When the gas-phase reaction HiPr-amd → CH3CH(CH3)NHC(CH3)NH + CH3CHCH2 (HiPr-amd: N,N'-diisopropylacetamidine) is calculated with ωB97M-V//PBE0-D3(BJ) in PySCF (remark: this method missed its lab check on main-group barriers), the single-step activation enthalpy at 298 K is 272.4 kJ mol⁻¹.

When the etch step (*Si)2(*SiH)SiF + H2O(g) → (*Si)2SiF(OH) + *SiH2 (H2O breaking the Si-Si dimer bond) on Si(100)-(2×1) surface with every surface dimer terminated by one H per atom (surface unit cell of 1.18 nm²) is calculated with ωB97M-V//r2SCAN+rVV10 with a CCSD(T) cluster correction (remark: r2SCAN+rVV10 missed its lab check on barriers), the intrinsic barrier from the adsorbed state is 1.26 eV, the energy of the transition state relative to the isolated reactants is 0.98 eV, the reverse barrier is 2.15 eV and the max_(i<j) (E_j − E_i) along the reaction path is 1.26 eV.

We ran r2SCAN+rVV10 on single Pd atom on freestanding 1H-WSe₂ monolayer with an Se divacancy formed by removing the top and bottom Se atoms of one column (remark: not checked against measurements) and found that its ΔE‡ for passage through the sheet, relative to the landing site is 2.96 eV.

When an In atom (neighbours O at 2.10, 2.16, 2.20 and 2.32 Å; nearest metal Ga at 3.02 Å; 2.14 Å from the defect) with the most spin in its sphere at an O vacancy (charge +1; the missing O was bonded to 1 In, 1 Ga and 1 Zn; nearest metals Ga at 1.7 Å, Zn at 2.0 Å, In at 2.1 Å, In at 3.2 Å and Zn at 3.5 Å) in amorphous indium gallium zinc oxide with an atomic ratio of In:Ga:Zn = 2:3:1 is calculated with r²SCAN (remark: a learned potential made the glass; this form is never the stable one in HSE06), the s-orbital spin population in the atom's PAW sphere is 0.172 electrons, the p-projected spin density integrated over the atomic PAW sphere is 0.099 electrons and the n_d↑ − n_d↓ in the atom's PAW sphere is 0.001 electrons.

We ran r²SCAN on orthorhombic Ca1 In1 Rh1 (space group Pnma) (c > a > b) and found that its unit-cell edge length a is 7.295 Å, its b is 4.341 Å and its c is 8.263 Å. In the lab, it shows a = 7.3, b = 4.331, c = 8.288 Å (cell quoted from ICSD entry 410841, on the paper's own axes).

When an interstitial H atom close to the interface between SiO₂ and Si(001) (model no. 2) (bonded to 2 Si (charge +1) or 1 Si (charge -1), 0.1 Å into Si from interface 2) is calculated with TASK (remark: one site in one model; the same calculation in HSE06 missed its lab check), the defect level (+1/0) above E_V of silicon is 0.34 eV.

When a Li interstitial in c-boron phosphide (1E20 defects/cc, defect charge +1, free-carrier scattering off) is calculated with HSE06 (partly with r2SCAN force constants) + T-matrix and Boltzmann transport (remark: the same calculation in r2SCAN missed its lab check on dopants that give free carriers), the mean inverse phonon lifetime at 1.5 THz from defect-induced force-constant changes alone is 0.0056 ns⁻¹, the mean inverse phonon lifetime at 2 THz from defect-induced force-constant changes alone is 0.018 ns⁻¹, the mean inverse phonon lifetime at 3 THz from defect-induced force-constant changes alone is 0.10 ns⁻¹, the mean inverse phonon lifetime at 4 THz from defect-induced force-constant changes alone is 0.35 ns⁻¹, the mean inverse phonon lifetime at 6 THz from defect-induced force-constant changes alone is 3.2 ns⁻¹ and the mean inverse phonon lifetime at 8 THz from defect-induced force-constant changes alone is 25 ns⁻¹.

When COH_ads on ruthenium (101̄5) is calculated with r2SCAN+rVV10//rev-vdW-DF2 (remark: the same calculation in rev-vdW-DF2 missed its lab check), the formation energy relative to CH₄(g), H₂O(g) and H₂(g) is 1.01 eV.

We ran r2SCAN+rVV10 on one Ag atom on free-standing monolayer graphene with three missing atoms forming a trivacancy (remark: not checked against measurements; a trap on the path costs more to leave; leaving the opening costs more) and found that its ΔE‡ for passage through the sheet, relative to the landing site is 0.02 eV.

When N on Ge's site next to S on Ge's site in diamond-cubic Ge (space group Fd-3m) (at the measured lattice, charge +1, atom: N with 3 Ge at 1.94 to 1.95 Å, part of the defect) is calculated with r2SCAN ΔSCF (remark: such values missed their lab check; one k-point can split like atoms by about 0.3 eV), the N 1s BE shift referenced to the nitrogen-on-germanium defect with charge -1 is 0.57 eV, the N 1s BE shift due to initial-state effects, relative to the N-on-Ge defect at q = -1 is 0.47 eV and the final-state contribution to the N 1s core-level shift relative to N on the Ge site in charge state -1 is 0.10 eV.

We ran DD-PBE0 on HSE06 geometries on a vacancy of Al in wurtzite AlN (space group P63mc) (charge -1, spin 1, about Cs symmetry, nucleus: Al with 4 N at 1.86 to 1.90 Å, 1.89 Å from the atom with the most spin) (remark: the isotropic part lacks core polarization) and found that its isotropic hyperfine parameter a for ²⁷Al is -12.3 MHz and its axial hyperfine coupling constant b of ²⁷Al with A∥ = a + 2b is 0.58 MHz.

When a Ga atom (neighbours O at 1.90, 1.96, 1.99 and 2.17 Å; H at 1.67 Å; nearest metal Ga at 3.05 Å; 1.67 Å from the defect) at an O vacancy holding one H (charge +1; as H on metal; the missing O was bonded to 1 In and 2 Ga; nearest metals Ga at 1.8 Å, Ga at 2.2 Å, In at 2.5 Å, Ga at 2.8 Å and In at 3.6 Å) in amorphous In-Ga oxide (In:Ga = 1:1) is calculated with LAK ΔSCF on r2SCAN geometries (remark: not checked against measurements; a learned potential made the glass; without the cell's charged background, about 0.2 eV higher per unit of positive charge), the ΔE_B(Ga 2p) with respect to the pristine-film Ga average is 0.04 eV.

When monoclinic Se3 Ta2 (space group P2₁/m) (crystal structure from r2SCAN, cell edges b, a, c in order of increasing length) is calculated with PBEsol + Boltzmann transport with a constant mean free path (remark: not checked against measurements), the transverse orbital magnetoresistance ratio averaged over three axes for field times mean free path of 100 T nm is 3.6 %, the transverse orbital magnetoresistance ratio averaged over three axes for field times mean free path of 1000 T nm is 96 %, the orbital magnetoresistance with field parallel to current (average of three axes, B times mean free path = 100 T nm) is 2.0 % and the orbital magnetoresistance with field parallel to current (average of three axes, B times mean free path = 1000 T nm) is 34 %.

When the reaction SiH2Cl* → SiH2* + Cl* on Si-terminated Mo3Si(110) is calculated with RPBE//rev-vdW-DF2, the activation barrier relative to the adsorbed reactant is 0.19 eV.

When the reaction Ru(cymene)(chd) → C16H21Ru* + H* (by C-H scission; Ru(cymene)(chd) = (1,3-cyclohexadiene)(p-cymene)ruthenium) on Cu₂O(100) with 5.6 bridging OH/nm² (model of native copper oxide) (supercell area 1.43 nm², p_gas = 10 Pa) is calculated with transition-state theory on r2SCAN+rVV10 (remark: this method missed its lab check on sticking probabilities; a by-product's leaving isn't counted; a lower path may exist; crowded by its periodic images; the product can fall back, so it assumes a further step that takes 1 s; with estimated vibrations), the log10(r_net / s⁻¹) per site at 150 °C, competing reactions neglected is -19.0, the log10(r_net / s⁻¹) per site at 250 °C, competing reactions neglected is -18.2, the log10(r_net / s⁻¹) per site at 350 °C, competing reactions neglected is -17.9 and the log10(r_net / s⁻¹) per site at 450 °C, competing reactions neglected is -17.7.

When a complex of a N-for-O substitution and a N-for-O substitution in low quartz (silica) (charge +1, spin 1/2, about C1 symmetry, nucleus: O with 2 Si at 1.59 to 1.63 Å, 2.74 Å from the atom with the most spin) is calculated with r2SCAN on HSE06 geometries, the ¹⁷O quadrupolar coupling constant C_Q is -5.12 MHz and the spin-up minus spin-down electron count in the atom's Voronoi cell is 0.014 electrons.

When orthorhombic B1 Pd2 (space group Pnnm) (geometry optimized at the r²SCAN level, axis convention c < a < b) is calculated with LAK + Boltzmann transport with a constant relaxation time (remark: the same calculation in r2SCAN missed its lab check on Hall coefficients for a constant mean free path; so anisotropic that a polycrystal's value can lie far from the mean), the ordinary low-field Hall coefficient R_H for B ∥ a at 295 K (negative for electrons) is 1.84 ×10⁻¹⁰ m³/C, the ordinary R_H (B ∥ b, B → 0, 295 K) is -0.212 ×10⁻¹⁰ m³/C, the low-field ordinary R_H (295 K, H ∥ c) is 1.08 ×10⁻¹⁰ m³/C and the 295 K ordinary Hall coeff. (low field, avg. over directions, − for electrons, + for holes) is 0.904 ×10⁻¹⁰ m³/C.

When aqueous Si-Ge scission with HF₂⁻ as the etching species (Si(GeH₃)₂(OH)-GeH₃ cluster for SiGe) (associative pathway, 3 additional explicit waters, etchant concentration 1 mol/L) is calculated with ωB97M-V/C-PCM//B3LYP-D4 (remark: this method missed its lab check), the relative Gibbs energy of the post-reaction complex (25 °C, separated reactants as zero) is -54.6 kJ mol⁻¹.

We ran transition-state theory on rev-vdW-DF2//r2SCAN+rVV10 on the reaction [CHO2]* + Ru(tmm)(CO)3 → [CHO2]Ru(tmm)(CO)2* + CO (Ru(tmm)(CO)3 = tricarbonyl(trimethylenemethane)ruthenium) at a full inhibitor layer of HCOOH (bound by HCOOH + NH2* → CHO2* + NH3; 4.3 per nm²), less one molecule per cell, on amorphous Si₃N₄, surface groups: 4.3 NH₂/nm² + 4.3 NH/nm² (supercell area 1.16 nm², p_gas = 10 Pa) (remark: not checked against measurements; its edge-sharing tetrahedra may be unusually reactive; one patch of a glass that a learned potential made; the slab has a lower form; with estimated vibrations) and found that its log10(r_net / s⁻¹) per site at 150 °C, competing reactions neglected is -13.8, its log10(r_net / s⁻¹) per site at 250 °C, competing reactions neglected is -11.2 and its log10(r_net / s⁻¹) per site at 350 °C, competing reactions neglected is -9.4.

When an adlayer of N(CH3)2 on Sc/Si-terminated ScSi(010) (axes c < a < b) (1.16 nm² cell) is calculated with r2SCAN+rVV10//rev-vdW-DF2 (remark: not checked against measurements; the surface itself rearranges; a forced packing, past saturation; the program warned about an electronic state), the adlayer formation energy per adsorbate at 6.9 nm⁻², from CH₄(g), NH₃(g) and H₂(g) is 1.79 eV.

When an O atom (bonded to 3 In; 3.19 Å from the defect) at interstitial H (charge -1; as H on metal; nearest metals In at 1.8 Å, In at 2.2 Å, Ga at 2.9 Å, In at 3.0 Å and Zn at 3.7 Å) in amorphous indium gallium zinc oxide with an atomic ratio of In:Ga:Zn = 3:1:1 is calculated with r²SCAN (remark: such values missed their lab check; a learned potential made the glass; usually not the lowest form at this charge; includes a lasting rearrangement of the glass), the ¹⁷O C_Q is 5.06 MHz and the quadrupole asymmetry parameter η is 0.28.

When gaseous Al(AsH3)⁻ (anion of: (arsine)aluminium) is calculated with ωB97M-V//ωB97X-D3(BJ), the ground state multiplicity M is 3.

When a 6-layer stack of BN in Ab Bc Ab Bc Ab Bc stacking (stacking listed bottom to top, anions in uppercase) is calculated with rev-vdW-DF2 (remark: not checked against measurements), the energy of the valence band top measured from the vacuum level above is -5.904 eV and the CBM energy referenced to the top-surface vacuum level is -1.615 eV.

We ran GGA-PBEsol on lanthanum-doped tetragonal ZrO₂ (space group P42/nmc) with La on 6.25% of its cation sites and compensating vacancies on 1.56% of its O sites (on a (111) polar-phase template at 0% epitaxial strain, in its own energetically favored orientation, one Zr₃₀La₂O₆₃ quasirandom configuration) (remark: not checked against measurements) and found that its pseudocubic short-axis length is 5.113 Å, its pseudocubic lattice parameter b_pc, with a_pc ≤ b_pc ≤ c_pc is 5.116 Å and its max(a_pc, b_pc, c_pc) is 5.217 Å.